hexagonal close-packed Ni (10-10), slab thickness = 4.3 Å by DFT-LDA => net moment 0.74 μB per atom
VSnSe2S2, sheet by DFT (PBE) => net moment 0.13 μB per atom
Mn2FeNi (No. 123) by DFT-LDA => net moment 1.68 μB per atom
Heusler MnRh2Sn (Fm-3m) by DFT-LDA => net moment 1.14 μB per atom [observed: saturation moment per atom 0.775 μB (Heusler, 5 K)]
Co2B (101) (No. 140), slab thickness = 6.4 Å by WC => net moment 0.71 μB per atom
TiVSnS6 (Cm), sheet, 1 layer by PBE+D3(BJ) => net moment 0.10 μB per atom
NiAg (No. 187) by revPBE (remark: doubtful) => net moment 0.19 μB per atom
CrOCl, sheet by DFT (PBEsol) => net moment 1.00 μB per atom
FeI2 (No. 164), sheet, 3-layer slab by r2SCAN meta-GGA (remark: not the ground state) => net moment 1.33 μB per atom
V2PAsS6 (No. 8) by PBE+D3(BJ) => net moment 0.40 μB per atom
NiPS3 (No. 12) by DFT-LDA (remark: not the ground state) => net moment 0.00 μB per atom
GdPtBi (No. 216) by DFT (PBEsol) => net moment 2.34 μB per atom [observed: saturation moment per atom 2.167 μB (single crystal, in a saturating field, 1.4 K, high-field magnetisation)]
Sr3Zr2RuO9 (No. 164) by DFT (PBEsol) => net moment 0.13 μB per atom
SbVTeSe3, sheet by DFT (PBE) => net moment 0.17 μB per atom
CoAu (P4/mmm), (110) surface, 5.9 Å film by DFT (PBE) => net moment 0.97 μB per atom
L12 Ni3Mn (Pm-3m) by DFT (PBEsol) => net moment 1.16 μB per atom [observed: saturation moment per atom 1.1 μB (Cu3Au(L1_2) type, ordered, extrapolated to 0 K, highest reported value)]